{"compound": "TaNb7C4N4", "space_group": "C2", "method": "PBEsol", "volume [Å³/atom]": 10.9}
{"compound": "YLuSi2O7", "space_group": "C2", "method": "PET-OMat-S (machine-learned potential)", "volume [Å³/atom]": 13.0}
{"compound": "Na2MgSn", "space_group": "P63/mmc", "system": "+1% uniaxial strain along [0001]", "expt.": "unstrained Na2MgSn (P63/mmc): volume 27.85 Å³/atom (293 K, diffraction)", "method": "MACE-MPA-0+D3(BJ) (machine-learned potential)", "volume [Å³/atom]": 26.2}
{"compound": "BaSrCd4Sb4", "space_group": "P2/m", "method": "PET-OMat-S (machine-learned potential)", "volume [Å³/atom]": 32.6}
{"compound": "WMoO6", "space_group": "P4mm", "system": "-2.4% biaxial strain in the (001) plane", "method": "PBEsol", "volume [Å³/atom]": 13.7}
{"compound": "TaNbP2", "space_group": "Imm2", "system": "+3% biaxial strain in the (001) plane", "method": "PBEsol", "volume [Å³/atom]": 16.0}
{"compound": "KCdSb", "space_group": "P4/nmm", "system": "-0.75% uniaxial strain along [110]", "method": "PBEsol", "volume [Å³/atom]": 31.0}
{"compound": "GeSi3", "space_group": "P-4m2", "system": "+3% biaxial strain in the (100) plane", "method": "r²SCAN", "volume [Å³/atom]": 21.7}
{"compound": "V2Al5", "space_group": "P4/mbm", "method": "PET-MAD-S 1.6 (machine-learned potential)", "volume [Å³/atom]": 15.4}
{"compound": "MnFePtNi", "space_group": "Pmmm", "system": "+1.5% uniaxial strain along [100]", "method": "PET-OMat-S (machine-learned potential)", "volume [Å³/atom]": 12.9}
{"compound": "ScTlSe2", "space_group": "R-3m", "system": "-2.4% uniaxial strain along [0001]", "method": "r²SCAN", "volume [Å³/atom]": 25.9}
{"compound": "3R-tungsten disulphide", "expt.": "volume 17.74 Å³/atom (diffraction)", "method": "LDA", "volume [Å³/atom]": 16.9}
{"compound": "strontium cerate", "space_group": "P3m1", "system": "+1.6% biaxial strain in the (0001) plane", "method": "CHGNet 0.3.0 (machine-learned potential)", "volume [Å³/atom]": 16.0}
{"compound": "B-tantala", "space_group": "C2/c", "system": "+1.5% biaxial strain in the (010) plane", "expt.": "unstrained Ta2O5 (Pmmm): volume 12.73 Å³/atom (diffraction)", "method": "PBEsol", "volume [Å³/atom]": 12.2}
{"compound": "Sn5Si3", "space_group": "Cm", "method": "optB88-vdW", "volume [Å³/atom]": 30.4}
{"compound": "Ba2Ag2CSe", "space_group": "P-6m2", "system": "at 0.5 GPa", "method": "PBEsol", "volume [Å³/atom]": 24.1}
{"compound": "KLaNiO3", "space_group": "C2/m", "method": "PBE+U", "volume [Å³/atom]": 15.9}
{"compound": "CoHf2", "space_group": "Fm-3m", "method": "PBE", "volume [Å³/atom]": 19.6}
{"compound": "Fe6Co5Ni", "space_group": "Pmmm", "system": "+0.8% uniaxial strain along [010]", "method": "EAM (force field)", "volume [Å³/atom]": 11.4}
{"compound": "HfRh3", "space_group": "Pm-3m", "expt.": "volume 14.96 Å³/atom (diffraction)", "method": "PBEsol", "volume [Å³/atom]": 14.8}
{"compound": "Ga3AlO6", "space_group": "Cm", "system": "+0.75% uniaxial strain along [001]", "method": "PBE", "volume [Å³/atom]": 10.6}
{"compound": "rhodochrosite (manganese(II) carbonate)", "expt.": "volume 10.29 Å³/atom (295 K, diffraction)", "method": "PBEsol", "volume [Å³/atom]": 10.1}
{"compound": "Ba3Sr3Mn2N6", "space_group": "P-6", "method": "PET-OMat-S (machine-learned potential)", "volume [Å³/atom]": 22.1}
{"compound": "HfTaC2", "space_group": "R-3m", "method": "r²SCAN", "volume [Å³/atom]": 11.7}